According to DFT-r2SCAN, the (02-21) face of Mn4Co3 (R-3) has a work function of 4.03 eV.
According to DFT-r2SCAN, the (310) face of HfTiN (Cmmm) has a surface energy per unit area of 2.21 J/m².
At the DFT-r2SCAN level, PtAu15 (P-6m2) shows a ρ of 18.77 g cm⁻³, an energy relative to competing phases of 12 meV per atom, an E_coh of 3.55 eV per atom and a density of states at the Fermi level of 0.34 per eV per atom.
At the r2SCAN+rVV10 level, Nb3VTe8 (P-6m2) (remark: the magnetic order is undecided) shows a highest magnetic moment on any atom of 1.39 μ_B, a saturation magnetization of 0.13 T, an absolute DOS spin polarization at E_F of 16 % and an energy advantage of parallel spin alignment over the best alternative arrangement of 0.0 meV per magnetic atom.
At the DFT-r2SCAN level, Fe6Ga2Al (P-3m1) shows a ρ of 7.49 g cm⁻³, an energy relative to competing phases of 3 meV per atom, an E_coh of 4.30 eV per atom and a density of states at the Fermi level of 0.32 per eV per atom.
At the DFT-r2SCAN level, the (001) face of D8m W5Si3 shows a surface energy per unit area of 2.43 J/m².
At the DFT-HSE06 level, Bi3InTa4O16 (P2) shows a calculated VBM–CBM gap of 4.14 eV.
According to DFT-r2SCAN, the (100) face of kyawthuite (BiSbO4) has an ionization energy of 5.62 eV.
According to DFT-r2SCAN, La2Zn12Al5 (R-3m) has a shear modulus G of 42 GPa and a Young's modulus of 108 GPa.
At the r2SCAN+rVV10 level, La2Sn2O7 (C2/m) shows a formation energy from the elements of -2.63 eV per atom. When La2Sn2O7 (Fd-3m) is measured, the formation enthalpy is -3091 kJ/mol (drop solution calorimetry with the oxides' enthalpies).
At the r2SCAN+rVV10 level, Ca2Pd5Bi3 (Cmc21) shows a ρ of 9.69 g cm⁻³, an energy relative to competing phases of 37 meV per atom, an E_coh of 3.97 eV per atom and a density of states at the Fermi level of 0.39 per eV per atom.
According to r2SCAN+rVV10, SbTe2Se6 (P-1) has a surface energy weighted by Wulff facet area fractions of 0.208 J/m², a fractional area of the dominant set of symmetry-equivalent faces on the Wulff polyhedron of 30 %, a Wulff shape flatness of 1.18, an elongation of the Wulff shape of 1.91, an ECS sphericity of 0.83 and a 5 nm particle formation energy of 0.037 eV per atom.
At the DFT-r2SCAN level, V3Co20B6 (Fm-3m) shows a formation energy from the elements of -0.19 eV per atom.
At the DFT-r2SCAN level, CuPtS2 (Pmna) shows an atomic volume of 18.3 Å³/atom.
At the DFT-r2SCAN level, MnGaSi (P4/nmm) shows an elongation of the Wulff shape of 1.243, a Wulff shape flatness of 1, a fractional area of the dominant set of symmetry-equivalent faces on the Wulff polyhedron of 58 %, a surface energy weighted by Wulff facet area fractions of 1.30 J/m², a 5 nm particle formation energy of -0.028 eV per atom and an ECS sphericity of 0.94.
At the an optimally tuned hybrid with spin-orbit coupling level, α-ZnP2O6 shows a calculated VBM–CBM gap of 9.18 eV.
At the DFT-r2SCAN level, the (101) face of LiRh3Zn4 (I4/mmm) shows a surface energy per unit area of 1.64 J/m².
According to DFT-r2SCAN, TiTa4W3 (Pmmm) has a ρ of 16.23 g cm⁻³, an energy relative to competing phases of 22 meV per atom, an E_coh of 7.59 eV per atom and a density of states at the Fermi level of 0.84 per eV per atom.
At the the study of doping limits (r2SCAN, against HSE06's band edges) level, ordered Mg0.2Zn0.8Te (P3m1) shows an E_C − E_F at the n-type doping limit of 0.29 eV.
According to r2SCAN+D4, Ge2TeS (Pmc21) has an energy barrier for interlayer sliding of 5.29 meV/Å² and a sliding barrier ΔE_slide (larger value if there are two inequivalent gaps) of 5.29 meV/Å².
At the DFT-HSE06 level, LiNbO3-type ZnGeO3 (R3c) shows a calculated smallest direct gap of 3.68 eV.
At the DFT-r2SCAN level, the (110) surface of NaAlTe2 (I4/mcm) shows a surface energy per unit area of 0.14 J/m².
According to optB86b-vdW, ilmenite-type ZnTiO3 (R-3) has an atomic volume of 10.4 Å³/atom.
According to DFT-r2SCAN, an interstitial P atom in Ni5Ge2 (P63cm) (remark: with one Ge atom pushed out of its site, with the framework broken) has an E_b of one added P atom of 0.40 eV.
According to r2SCAN+rVV10, ZnGaSbTe (R3m) (remark: no self-trapped carrier was found) has a hole self-trapping energy of 0.00 eV.
According to DFT-r2SCAN, the (110) surface of LiHgAsO4 (Cmcm) has a surface energy per unit area of 0.28 J/m².
According to DFT-r2SCAN, the (102) surface of Sc2NiSi3 (Fmmm) (no spin) has a surface energy per unit area of 1.40 J/m².
According to DFT-HSE06, Nb8Mo7SbO32 (Fmm2) has a calculated VBM–CBM gap of 1.31 eV.
According to DFT-HSE06, Sr4CoNbO8 (Cmmm) has a calculated VBM–CBM gap of 3.69 eV.
According to a hydrogen-like model (on r2SCAN's band mass), an interstitial Cl atom in CuGaOS (P21/c) (remark: a hydrogen-like estimate) has an acceptor level position above E_v of 0.13 eV and a deepest defect level measured from the nearest band edge of 0.13 eV.
At the r2SCAN, harmonic level, EuYIn (P63/mmc) shows a lowest Γ-point optical phonon frequency (r2SCAN, negative if imaginary) of 71 cm^-1, a highest optical phonon frequency at the Gamma point calculated with r2SCAN without LO/TO splitting of 152 cm^-1, a r2SCAN minimum phonon frequency ω_min over cell-doubling modes (< 0 if imaginary) of -12 cm^-1, a largest imaginary phonon frequency (r2SCAN, given as negative, 0 if none) of -12 cm^-1 and a max. phonon freq. (r2SCAN) of 157 cm^-1.
According to r2SCAN+rVV10, K2HfBr6 (Fm-3m) has a ρ of 4.26 g cm⁻³, an energy relative to competing phases of 17 meV per atom and an E_coh of 3.75 eV per atom.